PBE+D3(BJ) predicts that CdIn$_{2}$SiO$_{6}$ in No. 187 has a formation energy per atom of -1.55 eV per atom.

DFT-r2SCAN gives Hf$_{2}$Ge$_{2}$PI in No. 99 a formation energy per atom of -0.60 eV per atom.

LAK predicts that Ge5Si2C3 in Cm (remark: doubtful: it includes the strain energy of another functional's geometry) has a formation energy per atom of 0.80 eV per atom.

DFT-PBEsol gives MgCu3O4 in P3m1 a formation energy per atom of -1.01 eV per atom.

DFT-PBE gives BaSn$_{2}$S$_{3}$ in No. 63 (remark: doubtful: it includes the strain energy of another functional's geometry) a formation energy per atom of -0.57 eV per atom.

DFT-PBE predicts that PtCoNi$_{6}$ in No. 123 (remark: doubtful: it includes the strain energy of another functional's geometry) has a formation energy per atom of -0.01 eV per atom.

When Si3N4 (P31c) is measured, the formation enthalpy is -828.9 kJ/mol, or -1.227 eV/atom (α). TPSS predicts that α-Si3N4 in P31c (remark: doubtful: it includes the strain energy of another functional's geometry) has a formation energy per atom of -1.17 eV per atom.

PBE+D3(BJ) predicts that Ga2SbBr in Cm has a formation energy per atom of -0.24 eV per atom.

DFT (LDA) predicts that Sc$_{5}$GaN$_{6}$ in No. 187 has a formation energy per atom of -1.86 eV per atom.

LDA+SOC gives trigonal Pb3SSeTe in P3m1, no. 156 (remark: doubtful: it includes the strain energy of another functional's geometry) a formation energy per atom of -0.44 eV per atom.

DFT-PBE predicts that PbCdTe2 in Cm (remark: doubtful: it includes the strain energy of another functional's geometry) has a formation energy per atom of -0.39 eV per atom.

In the lab, LiAlO2 (P41212) shows a formation enthalpy of -1190 kJ/mol, or -3.08 eV/atom (298 K, Kubaschewski's thermochemical tables). DFT-PBE gives lithium aluminate (LiAlO$_{2}$) in No. 194 a formation energy per atom of -2.50 eV per atom.

Measurements on TiCu (P4/nmm) find a formation enthalpy of -22.25 kJ/mol (calorimetry). SevenNet-0 (machine-learned potential) predicts that TiCu in No. 123 has a formation energy per atom of -0.09 eV per atom.

WC predicts that InNaO in No. 123 (remark: doubtful: it includes the strain energy of another functional's geometry) has a formation energy per atom of -0.98 eV per atom.

Measurements on CuSe (P63/mmc) find a formation enthalpy of -39.5 kJ/mol (298 K). revTPSS predicts that CuSe in P63mc has a formation energy per atom of 0.02 eV per atom.

DFT-r2SCAN predicts that Ag2AuSn in Fm-3m (remark: doubtful: it includes the strain energy of another functional's geometry) has a formation energy per atom of 0.06 eV per atom.

PET-MAD-S 1.6 (machine-learned potential) gives Al5InGa2N2As6 in Pm a formation energy per atom of -0.52 eV per atom.

DFT-PBEsol predicts that HfSi$_{3}$C$_{4}$ in No. 115 has a formation energy per atom of -0.10 eV per atom.

DFT-PBE predicts that SnGe in F-43m has a formation energy per atom of 0.03 eV per atom.

WC predicts that Al$_{2}$Sc$_{3}$N$_{5}$ in No. 12 (remark: doubtful: it includes the strain energy of another functional's geometry) has a formation energy per atom of -1.70 eV per atom.

MACE-MPA-0 (machine-learned potential) predicts that FeCo$_{2}$MnNi$_{4}$ in No. 115 has a formation energy per atom of -0.06 eV per atom.

DFT (LDA) gives Ta$_{3}$NbN$_{4}$O$_{4}$ in No. 8 (remark: doubtful: it includes the strain energy of another functional's geometry) a formation energy per atom of -2.19 eV per atom.

rev-vdW-DF2 gives NbTaSe$_{2}$Te$_{2}$ in No. 187 a formation energy per atom of -0.60 eV per atom.

Experimentally, Ag3Sb (Pmmn) has a formation enthalpy of 0.841 kJ/mol (extrapolated from 350–500 K, at 298 K, by a solid-state galvanic cell). DFT-PBEsol gives Ag$_{3}$Sb in No. 59 a formation energy per atom of 0.01 eV per atom.